- Ca2PdSi3 (space group P6/mmm): r2SCAN calculated band gap 0.00 eV
- monoclinic Rb2NaBAs2 (space group C2/m): r²SCAN+rVV10 calculated band gap 1.83 eV
- cubic NaBaFeCmO6 (space group F-43m): HSE06 calculated band gap 0.07 eV
- trigonal LiSr3Os2O9 (space group P-3m1): HSE06 calculated band gap 0.00 eV
- cubic Rb2CeTeO6 (space group Fm-3m): HSE06 calculated band gap 3.11 eV
- cubic Ba4Pd3 (space group I-43d): r2SCAN calculated band gap 0.00 eV
- CaMnP2 (space group Pnma): HSE06 calculated band gap 0.00 eV
- orthorhombic CsMgSbTe3 (space group Cmc21): r²SCAN+rVV10 calculated band gap 0.73 eV
- cubic Ba2TiSnO6 (space group Fm-3m): HSE06 calculated band gap 4.48 eV
- tetragonal C2HK5N4 (space group P4/ncc): HSE06 calculated band gap 5.27 eV
- monoclinic NaNpI4 (space group C2/m): r²SCAN+rVV10 calculated band gap 1.62 eV
- monoclinic Na3PrPm2S6 (space group C2/m): r2SCAN (remark: 4f levels left out) calculated band gap 2.54 eV
- tetragonal KMgBi (space group P4/nmm): r²SCAN+rVV10 calculated band gap 0.98 eV; vs measured: band gap = 0.02 eV (single crystal, 5.2 K, scanning tunnelling spectroscopy)
- orthorhombic C4H11NO2S (space group Pmn21): HSE06 calculated band gap 7.70 eV
- cubic Fr2CeCuCl6 (space group Fm-3m): HSE06 calculated band gap 3.93 eV
- rhombohedral Na3MnPu3S8 (space group R-3m): r2SCAN calculated band gap 0.00 eV
- tetragonal La2CdO2Se2 (space group P42/nmc): r2SCAN calculated band gap 2.57 eV; vs measured: band gap = 3.3 eV (tetragonal, approximate)
- CaMg30ZnO32 (space group P4/mmm): HSE06 calculated band gap 6.19 eV
- trigonal Mg2SiO4 (space group P-3m1): GW (G0W0@r²SCAN) calculated band gap 8.35 eV; vs measured: Mg2SiO4 (forsterite, Pnma): optical gap = 7.5 eV (single crystal, onset of absorption, possibly excitonic, band gap may be higher, optical transmission)
- RuV3S6 (space group P6322): r2SCAN calculated band gap 0.00 eV
- monoclinic ordered Rb0.5K0.25Na0.25Br (space group P2/m): HSE06 calculated band gap 5.41 eV
- tetragonal Sr2NiH5 (space group I4mm): r2SCAN calculated band gap 0.29 eV
- Ni6PdPt2 (space group P42/mnm): HSE06 calculated band gap 0.00 eV
- trigonal Hf2Zr3N4 (space group P-3m1): HSE06 calculated band gap 0.00 eV
- tetragonal La2Ta2O5Se2 (space group I4/mmm): HSE06 calculated band gap 0.00 eV
- monoclinic Y3FeSi3 (space group C2/m): r2SCAN calculated band gap 0.00 eV
- orthorhombic Cu2AuZn5 (space group Fmmm): r2SCAN calculated band gap 0.00 eV
- C14H16Cl2PtS2 (space group P-1): HSE06 calculated band gap 3.92 eV
- tetragonal NiC4N6 (space group P42/mnm): HSE06 calculated band gap 4.34 eV
- tetragonal ordered Mg0.5Zn0.5S (space group P-4m2): HSE06 calculated band gap 3.81 eV
- trigonal CsMnMoCl6 (space group P312): r²SCAN+U+rVV10 calculated band gap 3.67 eV
- monoclinic Li2BaThBr8 (space group P2/m): HSE06 calculated band gap 4.66 eV